First-principles data

HSE06@PBE predicts that Ga3AsP2O12 (space group C2) (+1.6% biaxial strain in the (001) plane, other dimensions held) has a calculated minimum vertical band gap of 5.866 eV.
In the lab, BP (F-43m) shows a smallest direct gap of 4.25 eV (film, photo- and electroreflectance). r2SCAN gives BP (space group P6_3/mmc, No. 194) (remark: doubtful: the gap is so narrow that the bands may be crossed or inverted) a calculated minimum vertical band gap of 0.220 eV.
HSE06 gives a 2D slab of TiSn2S3Se3 (uniaxially strained by +0.5% along a shortest lattice vector) a calculated minimum vertical band gap of 1.339 eV.
As measured, unstrained MgTe (zincblende, F-43m) has a band gap of 3.4 eV (direct, low temperature). LDA predicts that B1 MgTe (under uniaxial strain of -1% in the [111] direction) has a calculated minimum vertical band gap of 2.177 eV.
Experiment gives HfSe2 (P-3m1) a smallest direct gap of 2.02 eV (1T, reflectivity). WC gives 1T-HfSe2 a calculated minimum vertical band gap of 1.315 eV.
HSE06@PBE predicts that CdZn2O3 (space group P63mc) (+1.6% uniaxial strain along [0001]) has a calculated minimum vertical band gap of 1.601 eV.
LAK gives YAgTe2 (space group P-42_1m, No. 113) a calculated minimum vertical band gap of 1.182 eV.
Experimentally, unstrained CdS (P63mc) has a band gap of 2.4 eV (bulk). HSE06@PBE gives wurtzite CdS (space group P6_3mc, No. 186) (+2% biaxial strain in (0001), no Poisson relaxation) a calculated minimum vertical band gap of 2.017 eV.